Computed values

AgCr4NiS8 [F-43m, cubic] / OFR2 (remark: doubtful: it includes the strain energy of another functional's geometry) / enthalpy of formation -0.74 eV atom⁻¹
BaCdH2O2At2 [Cm, monoclinic] / DFT (r2SCAN) / lowest optical-branch frequency at the BZ center (negative for an imaginary mode) 30.13 cm⁻¹
Au2ZnGeS3Te [Cm, monoclinic] / WC / N(E) within ~0.2 eV of EF 0.104 states/eV per atom
Pt5Zn [P4/mmm, tetragonal] / DFT (PBEsol) / ρ(300 K) 15.6 μΩ-cm
rhombohedral NiF3 [R-3c] / MACE-MPA-0 (machine-learned potential) (remark: without LO-TO splitting) / maximum zone-center phonon frequency (no LO-TO splitting) 400 cm⁻¹
NaHgBiF6 [P3, trigonal] / vdW-DF3-opt1 / calculated Eg 3.04 eV
RbBrF6 [R-3m, rhombohedral], -1.5% biaxial strain in the (10-10) plane / DFT (PBEsol) (remark: without LO-TO splitting) / maximum zone-center phonon frequency (no LO-TO splitting) 557 cm⁻¹ [experiment: unstrained RbBrF6 (R-3): highest zone-centre phonon = 564 cm⁻¹ (powder, Raman spectroscopy at room temperature)]
zinc-blende ZnS [F-43m], -3% uniaxial strain along [001] / PET-OMat-S (machine-learned potential) / V/N 20.0 Å3/atom [experiment: unstrained ZnS (F-43m): volume = 19.84 Å³/atom (diffraction)]
ZrMoZn4 [F-43m, cubic] / SevenNet-0 (machine-learned potential) / lowest optical-branch frequency at the BZ center (negative for an imaginary mode) 62.14 cm⁻¹
ordered Hg0.25Zn0.75Se0.5Te0.5 [P3m1, trigonal], +3% uniaxial strain along [11-20], other dimensions held / TPSSh / calculated Eg 0.39 eV
NbPd6Sb [P4/mmm] / DFT (r2SCAN) / ρ(300 K) 41.2 μΩ-cm
ordered Si0.5Ge0.375Sn0.125 [P3m1, trigonal] / TM / N(E) within ~0.2 eV of EF 0.096 states/eV per atom
Ga2BAlN3As [Pm, monoclinic] / DFT (LDA) / enthalpy of formation -0.77 eV atom⁻¹
KTlPb2Br6 [R3, rhombohedral], on the lattice of KTlSn2Br6 / rSCAN / calculated direct gap Eg,dir 2.948 eV
CoSi [Pnma], +2.4% biaxial strain in the (001) plane / LDA (VWN) / N(E) within ~0.2 eV of EF 0.711 states/eV per atom
Sr2MnO2Cl2 [I4/mmm, tetragonal], -0.8% uniaxial strain along [001] / hybrid DFT (HSE06) / net magnetization 0.71 μB/atom
RhPt2Ge2 [P-3m1, trigonal] / DFT (r2SCAN) / V/N 16.5 Å3/atom
CuAgCdSnSe4 [I-4, tetragonal] / PET-OMat-S (machine-learned potential) (remark: without LO-TO splitting) / maximum zone-center phonon frequency (no LO-TO splitting) 209 cm⁻¹
TaPd2 [Cmcm, orthorhombic] / DFT (PBEsol) / N(E) within ~0.4 eV of EF 0.574 states/eV per atom / arithmetic mean of the Voigt and Reuss shear moduli 59.42 GPa / Hill-averaged Young's modulus 163.8 GPa / highest Γ-point phonon frequency of the simulation cell 218.2 cm⁻¹ / Poisson's ratio (Hill) 0.379 / polycrystalline longitudinal elastic wave velocity vl 4.652 km s⁻¹
half-Heusler TiCoAs / TASK / CBM effective mass 2.56 m_0
TaV3CN [Cm, monoclinic] / r2SCAN+SOC (remark: doubtful: it includes the strain energy of another functional's geometry) / enthalpy of formation -0.80 eV atom⁻¹
Sc3Te2Se [P-3m1, trigonal], -1.5% uniaxial strain along [0001] / DFT (PBEsol) (remark: without LO-TO splitting) / maximum zone-center phonon frequency (no LO-TO splitting) 247 cm⁻¹
Sc3InO [Pm-3m, cubic] / r2SCAN-L / calculated Eg 0.00 eV
AgHSe [Aem2, orthorhombic] / rVV10 / calculated Eg 1.05 eV
YPtPdIn [F-43m, cubic] / WC (remark: doubtful: it includes the strain energy of another functional's geometry) / enthalpy of formation -0.90 eV atom⁻¹
Ba2SrAs2 [P-3m1] / DFT (PBEsol) / B0 34 GPa
Ti4NiAg [Cmmm, orthorhombic], on the lattice of Ti4PdAg / r2SCAN+rVV10 / N(E) within ~0.2 eV of EF 0.631 states/eV per atom
Co2IrSi3 [P4/mmm, tetragonal] / LDA (VWN) / N(E) within ~0.2 eV of EF 0.661 states/eV per atom
ordered Mg0.75Hg0.25O [Pmm2, orthorhombic] / hybrid DFT (HSE06) (remark: doubtful) / calculated direct gap Eg,dir 2.353 eV
PtGe3Se4Te4 [Cm, monoclinic] / rVV10 / polycrystalline transverse sound velocity 1.264 km s⁻¹ / Debye temperature from elastic wave velocities 142.9 K
TiPtPd [P4/nmm, tetragonal] / DFT (PBEsol) / lowest optical-branch frequency at the BZ center (negative for an imaginary mode) 77.65 cm⁻¹
NiPSe [P3m1, trigonal], on the lattice of NiPTe / PBEsol+DMFT / highest long-lived on-site d-electron moment in the paramagnetic (PM) phase 0.013 Bohr magnetons / highest instantaneous on-site magnetic moment of the d electrons 1.042 Bohr magnetons / quasiparticle mass enhancement factor m*/mb 1.085